{"compound": "bcc Ta", "method": "DFT (r2SCAN)", "DOS near EF (about ±0.2 eV) [states/eV per atom]": 1.276, "mean carrier speed at the Fermi energy [10⁵ m/s]": 6.140, "isotropically averaged Drude plasma energy [eV]": 8.871, "bulk resistivity × MFP, directional mean [10⁻¹⁶ Ω m²]": 4.322, "experiment": "plasma energy = 7.2 eV (295 K, Drude fit)"}
{"compound": "Sc2AgZn", "space_group": "Cmcm", "method": "HISS", "atomic volume [A^3/atom]": 19.6}
{"compound": "Mg₆SO₃Se₂", "space_group": "P1", "method": "r2SCAN+rVV10", "calculated lowest direct bandgap [eV]": 2.445}
{"compound": "Hf₄N", "space_group": "Cmmm", "method": "WC", "DOS near EF (about ±0.2 eV) [states/eV per atom]": 0.497}
{"compound": "GeAs2S4", "space_group": "R-3m", "method": "hybrid DFT (HSE06)", "calculated lowest direct bandgap [eV]": 1.162}
{"compound": "ζ′-Au₅Sn", "system": "+1.5% [0001] uniaxial strain", "method": "CHGNet 0.3.0 (machine-learned potential)", "remark": "without LO-TO splitting", "highest-frequency Γ mode without LO–TO splitting [cm^-1]": 59}
{"compound": "PbZn₃Se₂Te₂", "space_group": "Amm2", "method": "DFT (LDA)", "electron effective mass [m_0]": 0.28}
{"compound": "Nb₄Al₃", "space_group": "P6/mmm", "method": "DFT (r2SCAN)", "DOS near EF (about ±0.2 eV) [states/eV per atom]": 0.847}
{"compound": "Ca₃PIBr₂", "space_group": "P4/mmm", "method": "DFT (LDA)", "calculated energy band gap [eV]": 1.28}
{"compound": "ZrNiCuAl", "space_group": "F4̄3m", "system": "biaxially strained by +1.5% in the (001) plane", "method": "DFT-PBEsol", "atomic volume [A^3/atom]": 14.4}
{"compound": "D1a WNi₄", "method": "MEAM (force field)", "atomic volume [A^3/atom]": 11.7, "experiment": "volume = 11.67 Å³/atom (diffraction)"}
{"compound": "Tl6WO12", "space_group": "R-3", "method": "DFT-PBEsol", "atomic volume [A^3/atom]": 13.6}
{"compound": "ZrPdGeSi", "space_group": "Pmn21", "method": "DFT-PBEsol", "ρ_calc [g/cm³]": 7.696, "mean nearest-neighbour (NN) spacing [Å]": 2.566, "lattice parameter along the a axis [Å]": 4.064, "b-axis lattice constant [Å]": 5.917, "unit-cell edge length c [Å]": 5.354, "average distance from the Zr site to its 10 nearest neighbors [Å]": 2.899}
{"compound": "NaLiBeS2", "space_group": "Ima2", "method": "PET-OMAD-S (machine-learned potential)", "formation enthalpy [eV atom⁻¹]": -1.14}
{"compound": "L12 CrPt3", "space_group": "Pm-3m", "system": "+2.25% biaxial strain in the (110) plane, other dimensions held", "method": "DFT-PBEsol", "remark": "without LO-TO splitting", "highest-frequency Γ mode without LO–TO splitting [cm^-1]": 189}
{"compound": "CuGaW₂O₆", "space_group": "R3", "system": "biaxially strained by +0.8% in the (0001) plane", "method": "DFT (r2SCAN)", "lattice parameter along the a axis [Å]": 4.887, "unit-cell edge length c [Å]": 15.27, "ρ_calc [g/cm³]": 9.417, "mean nearest-neighbour (NN) spacing [Å]": 1.965, "shortest bond length from W to its first coordination sphere [Å]": 2.038, "maximum distance from W to its first-shell neighbors [Å]": 2.091}
{"compound": "La₂InCuSi₂", "space_group": "P6̄m2", "method": "DFT-PBEsol", "C33 [GPa]": 99.24, "C44 [GPa]": 53.24, "isotropically averaged Drude plasma energy [eV]": 2.946, "in-plane Drude plasma frequency [eV]": 3.413, "bulk resistivity × MFP, directional mean [10⁻¹⁶ Ω m²]": 19.45, "product of resistivity and electron mean free path in the ab plane [10⁻¹⁶ Ω m²]": 14.88}
{"compound": "CeZrPd₂Sb₂", "space_group": "P3̄m1", "method": "DFT-PBEsol", "remark": "not the ground state", "incompressibility [GPa]": 102}
{"compound": "CsCl-type AuMg", "system": "biaxially strained by +0.75% in the (001) plane", "method": "HSE12+SOC", "calculated energy band gap [eV]": 0.00}
{"compound": "LaIrGa5", "space_group": "P4/mmm", "system": "on the lattice of LaCoGa5", "method": "hybrid DFT (HSE06)", "lowest optical phonon frequency at Γ (imaginary shown as negative) [cm^-1]": 80.53}
{"compound": "β-SbO₂", "method": "DFT (r2SCAN)", "average distance between Sb and its 4 nearest neighbours [Å]": 2.045}
{"compound": "Al₅N₂Sb₂P", "space_group": "Cm", "method": "MACE-MPA-0 (machine-learned potential)", "remark": "doubtful: it relaxed to a cell whose proportions differ from the given one's by over 8%", "atomic volume [A^3/atom]": 18.3}
{"compound": "CdInAlTe₄", "space_group": "I4̄", "method": "SCAN", "hole effective mass (harmonic mean over directions) [m_0]": 0.280}
{"compound": "Ti₂NP", "space_group": "R3m", "system": "with the lattice vectors of Ti₂NAs", "method": "HSE12", "calculated energy band gap [eV]": 0.00}
{"compound": "MgWO₄", "space_group": "Cmcm", "method": "DFT (LDA)", "remark": "doubtful", "electron effective mass [m_0]": 4.39}
{"compound": "Cs₂PdH₄", "space_group": "P4₂/mnm", "method": "MACE-MPA-0 (machine-learned potential)", "formation enthalpy [eV atom⁻¹]": -0.35}
{"compound": "TiAgAl", "space_group": "P6₃/mmc", "method": "DFT-PBEsol", "incompressibility [GPa]": 123}
{"compound": "BaZnCu", "space_group": "P6̄m2", "system": "with the lattice vectors of BaAuCu", "method": "r2SCAN+D3(BJ)-ATM", "bulk resistivity × MFP, c direction [10⁻¹⁶ Ω m²]": 14.89}
{"compound": "Au₅Si", "space_group": "P6̄2m", "method": "DFT (r2SCAN)", "bulk resistivity × MFP, c direction [10⁻¹⁶ Ω m²]": 9.289}
{"compound": "1T-PdSe₂", "space_group": "P3̄m1", "method": "DFT (r2SCAN)", "atomic volume [A^3/atom]": 20.5, "experiment": "PdSe2 (Pbca): volume = 21.20 Å³/atom (diffraction)"}
{"compound": "BaO", "space_group": "P63mc", "method": "DFT-PBEsol", "remark": "doubtful: two programs disagree under PBEsol", "static dielectric constant": 20.8, "experiment": "BaO (Fm-3m): static permittivity = 31.1 (two-terminal capacitance at 1 MHz)"}
{"compound": "Mg₂NF", "space_group": "I4₁/amd", "method": "hybrid DFT (HSE06)", "calculated energy band gap [eV]": 3.59}